TiSiO4 (titanium orthosilicate) in F-43m, +1.5% biaxial strain in the (001) plane | PBEsol (remark: without LO-TO splitting) | highest-frequency Γ mode without LO–TO splitting 1059 1/cm
ordered Rb0.5K1.5N2F in Cm, at 15 GPa | r2SCAN | computed bandgap 0.00 eV
TaNiCo2Cu2 in Imm2 | PBEsol | magnetization M 0.21 Bohr magnetons per atom
InP (indium phosphide) | PBEsol | lattice thermal conductivity (κxx + κyy + κzz)/3 at room temperature 66.93 W/m·K | average lattice thermal conductivity of the isotopically pure crystal at room temperature 67.67 W/m·K; vs experimental value: thermal conductivity 70 W/(m K) (cubic)
BaAl2TiO6 in R-3 | PET-OMat-S (machine-learned potential) (remark: without LO-TO splitting) | highest-frequency Γ mode without LO–TO splitting 638 1/cm
SnSi3O8 in C2/m | HSE06 | computed bandgap 5.45 eV
B2 NiMn in Pm-3m, +1.6% uniaxial strain along [110], other dimensions held | HSEsol (remark: without LO-TO splitting) | highest-frequency Γ mode without LO–TO splitting 267 1/cm
Li2BaCaAs2 in P-3m1 | HSE06 (remark: without LO-TO splitting) | highest-frequency Γ mode without LO–TO splitting 390 1/cm
ordered Ge0.8Si0.2 in R3m | HSE06 | ΔEf 0.01 eV/atom
CoNiGa2 in P4/mmm | optB88-vdW | D(E) averaged from about 0.4 eV below to about 0.4 eV above EF 0.583 states/eV per atom | spin polarization ratio near the Fermi energy -9.33 % | maximum local spin moment 0.572 Bohr magnetons
BaPd2Al in Pmmn | r2SCAN+rVV10 (remark: doubtful: it includes the strain energy of another functional's geometry) | ΔEf -0.75 eV/atom
Te (tellurium) in P3121, +4.5% shear strain between [0001] and [1-100] | HSE06 (remark: without LO-TO splitting) | highest-frequency Γ mode without LO–TO splitting 159 1/cm; vs experimental value: unstrained Te (P3221): highest zone-centre phonon 141 cm⁻¹ (Raman at room temperature)
Ba3S2Se in P-3m1 | PBEsol | directionally averaged long-wavelength refractive index 2.274 | Δn (ne − no) -0.003
Sr3Sc2Cu2O5Se2 in I4/mmm | r2SCAN+D3(BJ) | conduction-band effective mass 0.34 mₑ
two-layer pseudowollastonite (calcium metasilicate), +2% biaxial strain in the (001) plane, other dimensions held | GW (G₀W₀@r2SCAN) | computed bandgap 7.30 eV
Rb2WOCl5 in I4mm | PBEsol | computed bandgap 0.00 eV
LaAuZnGa2 in I-4m2 | HSEsol (remark: without LO-TO splitting) | highest-frequency Γ mode without LO–TO splitting 235 1/cm
Be5ZnO6 in P31m | PBEsol | mean atomic volume 7.6 Å3/atom
ordered Sn0.25Si0.375Ge0.375 in Pm, +1% uniaxial strain along [001] | r2SCAN+rVV10 (remark: doubtful: the gap is so narrow that the bands may be crossed or inverted) | computed bandgap 0.11 eV
ZnSe (zinc selenide) in Fm-3m, +3% biaxial strain in the (001) plane | WC | D(E) averaged from about 0.2 eV below to about 0.2 eV above EF 0.372 states/eV per atom | Fermi-surface average of vF 4.578 10⁵ m/s
ordered Ba0.25Ca0.75Se in P4/mmm | SG4 | second-order elastic constant C13 16.33 GPa | second-order elastic constant C33 110.0 GPa | second-order elastic constant C44 20.98 GPa | νH 0.247 | longitudinal acoustic velocity (polycrystalline average) 4.497 km s⁻¹ | shear sound speed (polycrystalline) 2.608 km s⁻¹
ordered Zr0.5Ti0.5GeSi in C2/m | r2SCAN | D(E) averaged from about 0.2 eV below to about 0.2 eV above EF 0.542 states/eV per atom | Drude ħω_p (rms average over x, y and z) 5.679 eV | product of resistivity and electron mean free path, averaged over directions 10.36 10⁻¹⁶ Ω m²
Cs2KCu3As2 in R-3m | r2SCAN | ρ 4.541 g/cm³ | mean nearest-neighbour distance 2.842 Å | lattice parameter a 6.268 Å | c 20.81 Å | mean interatomic distance between potassium and its 14 nearest neighbouring atoms 3.961 Å | mean interatomic distance between cesium and its 14 nearest neighbouring atoms 3.719 Å
InAl2P2As in I-4m2 | PBEsol | total (electronic + ionic) dielectric constant 11.9